Calculated properties

DFT (PBEsol) gives triclinic CuO8Te2Y [P-1, No. 2] (same cell size and shape as YCuW2O8) a mean distance to the nearest neighbour of 1.894 Å and a mean distance from the Te site to its 6 nearest neighbours of 1.978 Å. r2SCAN meta-GGA predicts that chalcopyrite AgAlSe<sub>2</sub> [#122] (under 0.5 GPa) has a lattice constant a of 5.989 Å, a lattice constant c of 10.89 Å, a density of 4.979 g/cm³, a mean distance to the nearest neighbour of 2.458 Å, a shortest distance from Se to its first shell of neighbours of 2.392 Å and a longest distance from Se to its first shell of neighbours of 2.655 Å. In experiments on AgAlSe2 (I-42d) at ambient pressure, a = 5.968 Å. In experiments on AgAlSe2 (chalcopyrite, I-42d) at ambient pressure, the density is 5.07 g/cm³ (X-ray).